compound; symmetry; case; functional; remark; mean atomic volume [Å³/atom]; measured
FeNi2O3; P-3m1; (10-10)-plane biaxial strain: -0.8%; vdW-DF-C09; not the ground state; 9.1; -
ordered Mg0.25Zn0.75O; Pm; -; MACE-MPA-0 (machine-learned potential); -; 12.3; -
K2CoTiO4; Pmm2; 12 GPa; DFT-PBEsol; -; 10.8; -
GaAlO3; R32; -; DFT-PBEsol; -; 9.2; -
W3Ag2; Fmmm; (100)-plane biaxial strain: -1.2%; EAM (force field); -; 16.5; -
GaBPAs; R3m; -; DFT-r2SCAN; -; 17.0; -
AlB5N6; P-6m2; -; revPBE+D3(BJ); -; 9.7; -
hexagonal-diamond germanium; P63/mmc; -; PBE+D3(BJ); -; 23.1; Ge (Fd-3m): volume = 22.64 Å³/atom (298 K, diffraction)
ZnCdHfGeO6; R3; +1.5% biaxial strain in the (0001) plane; PET-OMat-S (machine-learned potential); -; 11.6; -
fcc titanium; -; -; DFT-PBEsol; -; 16.7; Ti (P63/mmc): volume = 17.66 Å³/atom (diffraction)
Ge2SbAlSe5; P3m1; (0001)-plane biaxial strain: +0.8%; rev-vdW-DF2; -; 23.6; -
HfPtSi; Pnma; -; DFT-PBE; -; 16.2; volume = 15.91 Å³/atom (diffraction)
CdSnO2; P4/nmm; -; PBE+D3(BJ); -; 16.2; -
ordered Sn0.5Ge0.5Te; R3m; -; PET-OMAD-S (machine-learned potential); -; 28.3; -
Sc2O3 (scandia); R-3; -; DFT-r2SCAN; -; 12.3; Sc2O3 (Ia-3): volume = 11.80 Å³/atom (diffraction)
Au3Ag2Cu2In2; P3m1; -; DFT-PBEsol; -; 16.6; -
In2Ga3Sc3N8; Pm; -; DFT-r2SCAN; -; 13.5; -
NbP (niobium phosphide); I41md; (100)-plane biaxial strain: -2.4%; DFT (LDA); -; 15.0; -
Fe2Mo; P63/mmc; +1% strain applied along the [11-20] axis; DFT-PBE; doubtful; 12.3; -
Mo6SnS8; R-3; (10-10)-plane biaxial strain: +1.6%; DFT-PBEsol; -; 18.2; unstrained Mo6SnS8 (R-3): volume = 18.54 Å³/atom (diffraction)
HAlO2; Cmc21; -0.8% biaxial strain in the (010) plane; PBE+D3(BJ); -; 7.9; unstrained HAlO2 (Cmc21): volume = 8.16 Å³/atom (diffraction)
D022 VNi3; I4/mmm; +1% uniaxial strain along [001]; DFT-PBEsol; -; 10.8; unstrained VNi3 (I4/mmm): volume = 11.31 Å³/atom (diffraction)
half-Heusler TaFeSb; F-43m; -; DFT-PBE; -; 17.6; -
TaNb3P4; C2/m; -; PET-OMat-S (machine-learned potential); -; 16.5; -
Ba2TiNbO6; P4/mmm; -; DFT-PBE; -; 13.6; -
AuAl4; Ccce; -; DFT-PBEsol; -; 17.9; -
open-framework Si (Si24); Cmcm; -; AM05; -; 21.8; Si (Fd-3m): volume = 20.02 Å³/atom (298 K, diffraction)
MoCrO6; Amm2; -; PET-OMAD-S (machine-learned potential); -; 13.8; -
Li2O; Fm-3m; -2% biaxial strain in the (111) plane; DFT-PBE; -; 8.3; unstrained Li2O (Fm-3m): volume = 8.19 Å³/atom (diffraction)
cubic titanium dioxide; Fm-3m; -; AM05; -; 9.1; TiO2 (P42/mnm): volume = 10.41 Å³/atom (diffraction)
AgInSe2; P4/nmm; +1.5% biaxial strain in the (001) plane; DFT-PBEsol; -; 22.1; unstrained AgInSe2 (I-42d): volume = 27.27 Å³/atom (diffraction)
rock-salt magnesium oxide; -; (001)-plane biaxial strain: +0.8%; DFT-PBEsol; -; 9.4; unstrained MgO (Fm-3m): volume = 9.34 Å³/atom (diffraction)